Calculated properties

RPBE gives TaWMo2P4 in Pmm2 a DOS near E_F (about ±0.2 eV) of 0.386 states/eV per atom.
DFT-PBE gives TaMo5 in Cmmm (remark: doubtful: the average over energy may be far from the value at the Fermi level itself, and can even change the other way) a DOS near E_F (about ±0.2 eV) of 0.537 states/eV per atom.
MS2 gives Ag3Pt in Pm-3m ((001) in-plane biaxial strain of +2.25%) (remark: doubtful) a DOS near E_F (about ±0.2 eV) of 0.278 states/eV per atom.
DFT (LDA) gives Mn2GaAlPb2 in P4mm (in the unit cell of Mn2GaAlSn2) (remark: doubtful: the result may owe much to the strain of another method's geometry) a DOS near E_F (about ±0.2 eV) of 0.643 states/eV per atom, a spin polarisation in the vicinity of the Fermi level of -25.86 % and a largest atomic spin magnetic moment of 3.165 Bohr magnetons.
DFT (LDA) gives CoN in F-43m a DOS near E_F (about ±0.2 eV) of 0.692 states/eV per atom and an average v_F of 5.127 10⁵ m/s.
DFT-r2SCAN gives W2Ta3 in Fmmm (-3% uniaxial strain along [100]) a DOS near E_F (about ±0.2 eV) of 0.823 states/eV per atom, an E(ε) − E(0) of 12.76 meV/atom and a uniaxial stress (+ tensile, − compressive) of -7.863 GPa.
DFT-PBEsol predicts that Ru2Nb3N5 in R-3m has a DOS near E_F (about ±0.2 eV) of 0.317 states/eV per atom.
DFT-PBEsol gives Sc3In2Ga3 in P-6m2 (+2% uniaxial strain along [0001]) a DOS near E_F (about ±0.2 eV) of 0.846 states/eV per atom.
WC gives NiCu2 in I4/mmm (remark: doubtful) a DOS near E_F (about ±0.2 eV) of 0.633 states/eV per atom.
rSCAN gives CoPtNi2Si4 in Pm ((001) in-plane biaxial strain of +2.4%) a DOS near E_F (about ±0.2 eV) of 0.278 states/eV per atom.
DFT-PBE gives Rh in Fm-3m (remark: doubtful) a DOS near E_F (about ±0.2 eV) of 1.367 states/eV per atom.
WC gives WTiV2Si4 in Pmm2 ((100) in-plane biaxial strain of -0.75%) a DOS near E_F (about ±0.2 eV) of 0.471 states/eV per atom.
DFT-PBEsol gives Fe2CoPd in P4/mmm a DOS near E_F (about ±0.2 eV) of 0.708 states/eV per atom, an average v_F of 3.414 10⁵ m/s, a spin polarisation in the vicinity of the Fermi level of -58.58 % and a largest atomic spin magnetic moment of 2.878 Bohr magnetons.
PBE+D3(BJ) gives TiVS4 in P-3m1 ((0001) biaxial strain, ε_∥ = -2.4%, ε_⊥ = 0) a DOS near E_F (about ±0.2 eV) of 0.480 states/eV per atom, a spin polarisation in the vicinity of the Fermi level of 5.74 %, a largest atomic spin magnetic moment of 0.405 Bohr magnetons and an average in-plane stress (σ_xx + σ_yy)/2 (tensile > 0) of -4.435 GPa.
DFT-r2SCAN gives B2 RuAl a DOS near E_F (about ±0.2 eV) of 0.765 states/eV per atom, an average v_F of 5.762 10⁵ m/s, a polycrystalline shear modulus in the Voigt-Reuss-Hill approximation of 118.5 GPa, a Young's modulus (Voigt–Reuss–Hill average) of 302.2 GPa, an elastic stiffness c11 of 350.4 GPa and an elastic stiffness c12 of 160.9 GPa. In the lab, it shows a shear modulus of 106 GPa (polycrystal, experimental column of Table 8) and a Young's modulus of 271 GPa (polycrystal, experimental column of Table 8).
DFT-PBE gives FePtPdNi in Pmmm (8 GPa) a DOS near E_F (about ±0.2 eV) of 0.862 states/eV per atom, an average v_F of 3.030 10⁵ m/s, a spin polarisation in the vicinity of the Fermi level of -58.43 % and a largest atomic spin magnetic moment of 3.135 Bohr magnetons.
DFT-PBE predicts that ReMoO6 in P4/mmm ((001) in-plane biaxial strain of +0.8%) has a DOS near E_F (about ±0.2 eV) of 0.163 states/eV per atom, an E(ε) − E(0) of 3.341 meV/atom and an average in-plane stress (σ_xx + σ_yy)/2 (tensile > 0) of 4.774 GPa.
DFT-r2SCAN predicts that SnSb7 in R-3 has a DOS near E_F (about ±0.2 eV) of 0.443 states/eV per atom.
DFT-PBE gives BaSb2 in P21/m (remark: doubtful) a DOS near E_F (about ±0.2 eV) of 0.130 states/eV per atom.
SCAN predicts that Co2Pt2SiGe in P3m1 has a DOS near E_F (about ±0.2 eV) of 0.425 states/eV per atom, a spin polarisation in the vicinity of the Fermi level of -23.39 % and a largest atomic spin magnetic moment of 1.576 Bohr magnetons.
DFT-r2SCAN gives La2Co3AuSi4 in P-4m2 a DOS near E_F (about ±0.2 eV) of 0.463 states/eV per atom, a spin polarisation in the vicinity of the Fermi level of -1.92 % and a largest atomic spin magnetic moment of 1.591 Bohr magnetons.
DFT-r2SCAN gives RbAu3BrICl2 in P4/mmm a DOS near E_F (about ±0.2 eV) of 0.205 states/eV per atom.
DFT-PBE predicts that AuCrTe2 in P-3m1 (+1% biaxial strain in the (11-20) plane) has a DOS near E_F (about ±0.2 eV) of 0.356 states/eV per atom, an average v_F of 5.164 10⁵ m/s, a spin polarisation in the vicinity of the Fermi level of 29.70 %, a largest atomic spin magnetic moment of 3.229 Bohr magnetons, an E(ε) − E(0) of 1.064 meV/atom and an average in-plane stress (σ_xx + σ_yy)/2 (tensile > 0) of 0.715 GPa.
DFT-PBE gives CoNi2Al3 in P4/mmm (+2.25% shear strain between [100] and [001]) a DOS near E_F (about ±0.2 eV) of 0.475 states/eV per atom, an E(ε) − E(0) of 2.532 meV/atom and a shear stress component of 3.003 GPa.
DFT-PBE predicts that Zr3Nb3Ga2 in Pmm2 has a DOS near E_F (about ±0.2 eV) of 1.245 states/eV per atom.
DFT (LDA) gives Ru4Mo3 in R-3m a DOS near E_F (about ±0.2 eV) of 1.200 states/eV per atom.
DFT-PBEsol gives AgIn3 in I4/mmm (+2% biaxial strain in the (001) plane) a DOS near E_F (about ±0.2 eV) of 0.414 states/eV per atom, an average v_F of 12.62 10⁵ m/s, an E(ε) − E(0) of 4.733 meV/atom and an average in-plane stress (σ_xx + σ_yy)/2 (tensile > 0) of 1.868 GPa.
DFT-PBEsol predicts that orthorhombic PtSi in Pnma (+2% axial strain in the [100] direction) has a DOS near E_F (about ±0.2 eV) of 0.242 states/eV per atom, an E(ε) − E(0) of 3.746 meV/atom and a uniaxial stress (+ tensile, − compressive) of 3.741 GPa.
PBE+D4 gives HgCuBr2 in P-4m2 a DOS near E_F (about ±0.2 eV) of 0.608 states/eV per atom and an average v_F of 2.455 10⁵ m/s.
DFT-PBE predicts that ordered InAs0.5Sb0.5 in P4/mmm has a DOS near E_F (about ±0.2 eV) of 0.585 states/eV per atom and an average v_F of 7.866 10⁵ m/s.
MS2 gives simple cubic Sn a DOS near E_F (about ±0.2 eV) of 0.548 states/eV per atom and an average v_F of 13.42 10⁵ m/s.
DFT-PBEsol gives CoZnSn8 in C222 a DOS near E_F (about ±0.2 eV) of 0.478 states/eV per atom.